DFT results

Formula & Symmetry & System & experiment & Functional & Remark & Result \\
\hline
Ga2AlN3 & P3m1 & +2% biaxial strain in the (0001) plane & - & DFT (PBE) & - & mean electron mass 0.18 electron masses \\
cubic BAs & F-43m & under biaxial strain of +3% in the (001) plane & - & PET-OMat-S+D3(BJ) (machine-learned potential) & - & energy relative to the unstrained cell 20.82 meV/atom; mean in-plane stress, positive in tension 7.885 GPa \\
Ir2CuAl & P3m1 & - & - & DFT (PBEsol) & without LO-TO splitting & top optical phonon 345 cm⁻¹ \\
BaAl4 & I4/mmm & - & - & DFT (PBEsol) & - & volume 22.9 Å³ per atom \\
Li2CN2 & I4/mmm & +3% biaxial strain in the (001) plane & - & DFT (PBEsol) & - & mean electron mass 0.80 electron masses \\
K8Te3Se & Pm-3m & - & - & PBEsol+D3(BJ) & doubtful & hole mass (harmonic mean over directions) 2.411 m_e \\
rock-salt ZrC & - & under biaxial strain of +3% in the (001) plane & unstrained ZrC (Fm-3m): volume = 12.98 Å³/atom (298 K, diffraction) & DFT (PBEsol) & - & volume 13.3 Å³ per atom \\
Ni2In-type Mg2Sn & - & - & Mg2Sn (antifluorite, Fm-3m): highest zone-centre phonon = 221 cm⁻¹ (ceramic, 300 K, Raman spectroscopy) & DFT (PBEsol) & without LO-TO splitting & top optical phonon 245 cm⁻¹ \\
A15 Mo3Si & - & - & volume = 14.58 Å³/atom (diffraction) & DFT (LDA) & - & volume 14.1 Å³ per atom \\
YScGaN3 & P3m1 & under biaxial strain of -0.75% in the (0001) plane & - & PBEsol on HSE06 bands + spin-orbit coupling & - & electron mobility at 300 K (mean over directions) 329.0 cm²/(V s); electron mobility at 300 K (in the strained plane, on average) 330.1 cm²/(V s); electron mobility at 300 K (normal to the strained plane) 326.7 cm²/(V s); hole mobility at 300 K (mean over directions) 162.6 cm²/(V s); hole mobility at 300 K (in the strained plane, on average) 72.60 cm²/(V s); hole mobility at 300 K (normal to the strained plane) 342.7 cm²/(V s) \\
ordered Ga0.5Al0.5N & P3m1 & under biaxial strain of +3% in the (0001) plane & - & DFT (PBEsol) & - & lowest optical phonon at the zone centre (negative if imaginary) 188.0 cm⁻¹; mean lattice thermal conductivity at 300 K 121.0 W/(m K); lattice thermal conductivity across the c axis at 300 K 134.8 W/(m K); lattice thermal conductivity along the c axis at 300 K 93.38 W/(m K); mean lattice thermal conductivity at 300 K with a single isotope of each element 126.3 W/(m K) \\
InAl2As3 & I-4m2 & - & - & DFT (PBEsol) & - & lowest optical phonon at the zone centre (negative if imaginary) 60.47 cm⁻¹; mean lattice thermal conductivity at 300 K 18.58 W/(m K); lattice thermal conductivity across the c axis at 300 K 21.16 W/(m K); mean lattice thermal conductivity at 300 K with a single isotope of each element 18.61 W/(m K) \\
InI & Cmcm & - & volume = 37.20 Å³/atom (diffraction) & revTPSS & - & volume 35.5 Å³ per atom \\
NaCl-type NaI & - & - & volume = 33.90 Å³/atom (diffraction) & DFT (LDA) & - & volume 30.7 Å³ per atom \\
LaB6 & Pm-3m & at 2.5 gigapascals & LaB6 (Pm-3m) at ambient pressure: volume = 10.26 Å³/atom (diffraction) & PET-OMat-S (machine-learned potential) & - & volume 10.1 Å³ per atom \\
AuAlGa & R-3m & 2:2 superlattice & - & DFT (r2SCAN) & - & elastic Debye temperature 245.5 K \\
bcc Ta & - & - & volume = 18.06 Å³/atom (diffraction) & DFT (PBEsol) & - & volume 17.7 Å³ per atom \\
TaRhAl2 & P4/mmm & - & - & DFT (PBE) & - & volume 15.5 Å³ per atom \\
L12 HfAl3 & Pm-3m & - & HfAl3 (I4/mmm): density = 6.31 g/cm³ (X-ray) & DFT (PBEsol) & - & density 6.470 g/cm³; mean distance to the nearest neighbour 2.866 Å; lattice constant a 4.053 Å; mean distance from the Al site to its 12 nearest neighbours 2.866 Å \\
YOs2Si2 & I4/mmm & - & - & DFT (PBEsol) & - & resistivity at 300 K 15.9 μΩ cm \\
HfN & P6_3/mmc & at the lattice parameters of NbN & unstrained HfN (Fm-3m): resistivity = 33 μΩ cm (295 K, handbook value) & DFT (PBEsol) & - & resistivity at 300 K 10.7 μΩ cm \\
zinc-blende CdSe & F-43m & - & band gap = 1.7 eV (zincblende, 300 K) & hybrid DFT (HSE06) & - & calculated smallest direct gap 1.503 eV \\
Mg2SiO4 & Fd-3m & - & - & WC & doubtful & hole mass (harmonic mean over directions) 6.088 m_e \\
Ti2AlC MAX phase & P6_3/mmc & at 10 gigapascals & - & DFT (PBEsol) & - & change in volume -5.857 % \\